First-principles data

Q: What does PBEsol+D3 give for Ag2CuAl (P2/m, no. 10)?
A: The DOS within ~0.4 eV of E_F is 0.256 states/eV per atom.

Q: What does PET-OMat-S (machine-learned potential) give for B4N3P (Cm, no. 8) (+1.5% (001) biaxial strain)?
A: The mean atomic volume is 7.5 Å³ per atom.

Task: estimate the PET-OMAD-S (machine-learned potential) result for Ga6AlN2As5 (Cm, no. 8).
Answer: G_Hill 46.56 GPa, polycrystalline Young's modulus (Hill) 117.0 GPa, isotropic Poisson ratio (VRH) 0.256, speed of sound (longitudinal, polycrystalline) 5.146 km s⁻¹, aggregate shear-wave velocity V_S 2.947 km s⁻¹ and Debye temperature from elastic wave velocities 366.8 K

Q: What does PBE0@PBE give for Ba2OI2 (Ibam, no. 72)?
A: The calculated bandgap is 4.67 eV.

Task: estimate the LAK result for hcp Al (P63/mmc) (started as hcp).
Answer: mean atomic volume 15.9 Å³ per atom
Experimentally, Al (Fm-3m) has a volume of 16.41 Å³/atom (diffraction).

Q: What does PET-MAD-S 1.6 (machine-learned potential) give for R8 Si (R-3) (-2% biaxial strain in the (0001) plane)?
A: The mean atomic volume is 17.7 Å³ per atom.
In the lab, unstrained Si (Fd-3m) shows a volume of 20.02 Å³/atom (298 K, diffraction).

Task: estimate the PBEsol result for GeSi5N8 (R-3m, no. 166) (P = 3 GPa).
Answer: volume strain ε_V -0.979 %

Task: estimate the HSE06@PBE result for GaAlN2 (P3m1, no. 156).
Answer: calculated bandgap 3.71 eV